Simulation summary

Q: What does GGA-PBEsol give for xenotime YPO4 [I41/amd]?
A: The shear modulus (VRH average) is 63.94 GPa, the E$_{Hill}$ is 167.5 GPa, the elastic modulus C$_{11}$ is 271.3 GPa, the elastic modulus C$_{12}$ is 31.28 GPa, the elastic modulus C$_{13}$ is 97.68 GPa and the elastic modulus C$_{33}$ is 364.2 GPa.

Task: estimate the r²SCAN+rVV10 result for In6SbAs5 [Cm].
Answer: DOS within ~0.4 eV of E$_{F}$ 0.060 states/eV per atom

Task: estimate the SevenNet-0 (machine-learned potential) result for K$_{5}$H$_{4}$F [No. 166].
Answer: incompressibility 21 GPa

Task: estimate the rVV10 result for ZrAuF6 [P-1].
Answer: V/N 16 Å^3/atom

Task: estimate the PET-MAD-S 1.6+D3(BJ) (machine-learned potential) result for MgSb$_{2}$F$_{8}$ [No. 12].
Answer: V/N 14 Å^3/atom

Q: What does PET-MAD-S 1.6 (machine-learned potential) give for Bi2AsS [R-3m] (remark: doubtful: it relaxed to a cell whose proportions differ from the given one's by over 8%)?
A: The V/N is 26 Å^3/atom.

Task: estimate the r2SCAN meta-GGA result for hexagonal WSi2 [P6222] (remark: without LO-TO splitting).
Answer: highest phonon wavenumber at q = 0 (without LO–TO splitting) 422 cm^-1
In the lab, WSi2 (I4/mmm) shows a highest zone-centre phonon of 450 cm⁻¹ (film, Raman scattering).

Task: estimate the mBEEF result for InCu$_{2}$Ag$_{3}$ [No. 187].
Answer: calculated bandgap energy 0.0 eV

Q: What does r2SCAN meta-GGA give for HfTe [I41md] (+6.75% shear strain between [110] and [001])?
A: The mean nearest-neighbor separation is 2.859 angstrom, the smallest first-neighbour distance of tellurium is 2.859 angstrom and the longest Te bond length in the first coordination shell is 2.929 angstrom.

Task: estimate the MS2 result for zirconium(IV) nitride [No. 12].
Answer: calculated direct band gap 1.054 eV
In the lab, Zr3N4 (cubic Th3P4 type, I-43d) shows a band gap of 1.6 eV (direct; spectroscopy combined with theory, soft X-ray spectroscopy).

Q: What does MACE-MPA-0 (machine-learned potential) give for GaZnPdRh [No. 216]?
A: The frequency of the lowest Γ-point optical mode (negative values denote imaginary frequencies) is 140.5 cm^-1.

Task: estimate the DFT-LDA result for AlIn$_{2}$ScN$_{4}$ [No. 65] (-3% uniaxial strain along [001], other dimensions held).
Answer: total energy per atom referenced to zero strain 13.77 meV/atom and applied uniaxial stress (σ > 0 for tension) -13.45 GPa

Q: What does r2SCAN meta-GGA give for AuHf$_{2}$C [No. 160]?
A: The crystallographic density D$_{x}$ is 14.36 g/cm³, the mean nearest-neighbor separation is 2.438 angstrom, the unit cell dimension a is 3.274 angstrom, the c lattice constant is 21.15 angstrom and the mean Hf-site bond distance (CN = 3) is 2.279 angstrom.

Task: estimate the r2SCAN meta-GGA result for Rh$_{3}$Ru$_{3}$MoTa [No. 187].
Answer: ΔH$_{f}$ -0.3 eV atom⁻¹

Task: estimate the MACE-MPA-0+D3(BJ) (machine-learned potential) result for TiIn$_{2}$CaO$_{6}$ [No. 146].
Answer: frequency of the lowest Γ-point optical mode (negative values denote imaginary frequencies) 121.4 cm^-1

Q: What does GGA-PBEsol give for YSc2In2N5 [Cm] (remark: without LO-TO splitting)?
A: The highest phonon wavenumber at q = 0 (without LO–TO splitting) is 590 cm^-1.

Q: What does HISS give for SiGe$_{7}$ [No. 115] (-1% uniaxial strain along [110])?
A: The V/N is 22 Å^3/atom.

Task: estimate the HSE06 hybrid DFT result for barium disulfide [No. 71] (+1.2% biaxial strain in the (010) plane) (remark: without LO-TO splitting).
Answer: highest phonon wavenumber at q = 0 (without LO–TO splitting) 504 cm^-1
As measured, BaS2 (C2/c) has a highest zone-centre phonon of 474 cm⁻¹ (nanostructure, Raman).

Task: estimate the HSE06 hybrid DFT result for Pd$_{2}$WTi$_{3}$ [No. 65] (at 3 GPa).
Answer: DOS within ~0.2 eV of E$_{F}$ 0.709 states/eV per atom

Task: estimate the revTPSS result for YCo2P2 [I4/mmm].
Answer: calculated bandgap energy 0.0 eV

Q: What does PET-OMat-S (machine-learned potential) give for MgHgZnSe3 [Pmm2]?
A: The incompressibility is 47 GPa.

Task: estimate the HSE06 hybrid DFT result for NbAlCa$_{2}$O$_{6}$ [No. 87] (remark: doubtful).
Answer: m$_{h}$* (harmonic average over directions) 1.674 mₑ

Q: What does PET-OMAD-S (machine-learned potential) give for aluminum selenide [No. 44]?
A: The shear modulus (VRH average) is 22.14 GPa, the E$_{Hill}$ is 52.88 GPa, the isotropic Poisson ratio (VRH) is 0.194, the polycrystalline longitudinal elastic wave velocity v$_{l}$ is 3.848 km/s, the isotropic aggregate V$_{S}$ is 2.371 km/s and the Debye temperature derived from elastic moduli is 268.0 K.

Task: estimate the AM05 result for Cd6SSe2Te3 [Pm].
Answer: calculated bandgap energy 0.4 eV

Task: estimate the HSE12+SOC result for TiMoSiGe$_{3}$ [No. 5].
Answer: calculated bandgap energy 0.0 eV

Task: estimate the r²SCAN+D3(BJ) result for BiOsBa$_{2}$O$_{6}$ [No. 148] (+1.5% uniaxial strain along [1-100]) (remark: not the ground state).
Answer: V/N 15 Å^3/atom

Task: estimate the N12 result for SnCdPb$_{4}$S$_{6}$ [No. 164] (remark: doubtful).
Answer: electron band mass 0.19 mₑ

Q: What does HISS+SOC give for SnAg$_{2}$BaS$_{2}$Te$_{2}$ [No. 5]?
A: The electron band mass is 0.45 mₑ.

Task: estimate the HSE12s result for Mn$_{2}$SrSb$_{2}$ [No. 164] (remark: not the ground state; doubtful: it relaxed to a cell whose proportions differ from the given one's by over 8%).
Answer: highest spin moment of any atom 4.773 μ_B

Task: estimate the r2SCAN meta-GGA result for ScInGe$_{2}$O$_{7}$ [No. 5].
Answer: mean In-site bond distance (CN = 6) 2.195 angstrom

Q: What does SG4 give for InAgSr [No. 12]?
A: The DOS within ~0.2 eV of E$_{F}$ is 0.571 states/eV per atom.

Task: estimate the HISS result for SnCd$_{3}$S$_{4}$ [No. 123] (remark: without LO-TO splitting).
Answer: highest phonon wavenumber at q = 0 (without LO–TO splitting) 271 cm^-1